compound; symmetry; system; measured; theory; remark; result
Os2O5; C2/m; -; -; DFT (r2SCAN); -; average volume per atom 13 Å^3/atom
CaK₂Ge₂S₄; C2/m; -; -; DFT (PBEsol); -; average volume per atom 24 Å^3/atom
ordered In₀.₂₅Ga₀.₇₅P₀.₂₅As₀.₇₅; P3m1; -; -; DFT (PBEsol); -; formation energy from the elements -0.3 eV/atom
Au₂CuY; P4/mmm; -; -; DFT (PBEsol); -; average volume per atom 18 Å^3/atom
ordered InP₀.₅Sb₀.₅; R3m; -; -; DFT (PBEsol); -; softest optical mode frequency at q = 0 (negative if unstable) 27.76 cm-1
Bi₂In₄SbSe; I-42m; -; -; DFT (PBEsol); -; bulk modulus K 37 GPa
GaIn₅NP₄As; R3; -; -; MACE-MPA-0+D3(BJ) (machine-learned potential); -; average volume per atom 23 Å^3/atom
ordered HfPtZn₀.₅Hg₀.₅; C2/m; (001) in-plane biaxial strain of +1.6%, no out-of-plane cell relaxation; -; DFT (PBEsol); -; softest optical mode frequency at q = 0 (negative if unstable) 50.27 cm-1
AlNiCo₂; P4/mmm; -3% axial strain in the [110] direction; -; mBEEF; -; average volume per atom 11 Å^3/atom
CdAg₂GeTe₄; I-4; -; -; DFT (r2SCAN); -; "a-axis lattice constant 6.427 Å; unit-cell parameter c 12.51 Å; density 5.856 g/cm^3; average nearest-neighbor distance ⟨dNN⟩ 2.692 Å; mean Ag–neighbor distance (4 nearest neighbors) 2.794 Å"
rock-salt GaN; Fm-3m; +1% axial strain in the [001] direction; unstrained GaN (F-43m): highest zone-centre phonon = 552 cm⁻¹; DFT (r2SCAN); without LO-TO splitting; top zone-centre optical mode 283 cm-1
FePdOTe; P4/nmm; at a pressure of 3 GPa; -; PBEsol+DMFT; -; "largest paramagnetic-state d-shell local moment at long times 2.994 μ_B; maximum instantaneous local moment of a d shell 3.155 μ_B"
Sc₈Si₅C; I-4; -; -; DFT (PBEsol); -; "isotropic aggregate VS 3.766 km/s; Debye temperature from elastic wave velocities 476.3 K"
Ba2CuPtGe6; Amm2; -; -; DFT (r2SCAN); -; formation energy from the elements -0.5 eV/atom
HgZnMgCl₆; Cm; -; -; HSE06+D3(BJ); -; calculated band-gap energy 4.0 eV
Ru₃WMo₄; I4/mmm; constrained to the Ta₄WRu₃ lattice; -; DFT (PBEsol); -; density of states within about 0.2 eV of the Fermi energy 1.437 states/eV per atom
3R-InSe; -; -; -; r²SCAN+D3(BJ); -; softest optical mode frequency at q = 0 (negative if unstable) 40.48 cm-1
orthorhombic RuB₂; -; biaxially strained by +1% in the (010) plane; unstrained RuB2 (Pmmn): volume = 8.97 Å³/atom (diffraction); CHGNet 0.3.0 (machine-learned potential); -; average volume per atom 9 Å^3/atom
Pd₅Hf; Cmmm; -; -; DFT (r2SCAN); -; formation energy from the elements -0.6 eV/atom
Cd₃S₂Te; Cmc2₁; -; -; PBEsol+D3(BJ); -; calculated band-gap energy 0.8 eV
ZrCu₄S₄; I-42m; -; -; r²SCAN+D3(BJ); -; average volume per atom 18 Å^3/atom
ZrMo2SiC4; P3m1; -; -; SevenNet-l3i5 (machine-learned potential); doubtful: it relaxed to a cell whose proportions differ from the given one's by over 8%; formation energy from the elements 0.2 eV/atom
Ir₄YLa; F-43m; -; -; DFT (PBEsol); -; "density 15.25 g/cm^3; average nearest-neighbor distance ⟨dNN⟩ 2.828 Å; a-axis lattice constant 7.572 Å; average of the 6 shortest interatomic distances from the Ir site 2.677 Å"
MgRu2Ge2; I4/mmm; -; -; DFT (r2SCAN); without LO-TO splitting; top zone-centre optical mode 291 cm-1
Te₂Se; R3m; at a pressure of 1 GPa; -; DFT-LDA; -; calculated band-gap energy 0.2 eV
BiAuOS; Cmme; -; -; OFR2; -; average volume per atom 18 Å^3/atom
Zr₂CuN; R-3m; -; -; MS-PBEl; -; "density of states within about 0.2 eV of the Fermi energy 0.375 states/eV per atom; mean magnitude of the group velocity on the Fermi surface 4.100 10⁵ m/s"
IrRh₃; Pm-3m; +3% axial strain in the [001] direction; -; DFT (r2SCAN); -; calculated band-gap energy 0.0 eV
KCs₂Cl₃; P-3m1; -; -; PET-MAD-S 1.6 (machine-learned potential); -; formation energy from the elements -2.2 eV/atom
MoV2N; P4/nmm; -; -; DFT (PBEsol); -; average volume per atom 11 Å^3/atom
AlCa₃N₃; P4/mmm; -1% axial strain in the [001] direction; -; DFT (r2SCAN); -; mean strain normal to the load axis 0.279 %
rock-salt PbSe; Fm-3m; (110) in-plane biaxial strain of +1%, no out-of-plane cell relaxation; -; rVV10; -; softest optical mode frequency at q = 0 (negative if unstable) 22.50 cm-1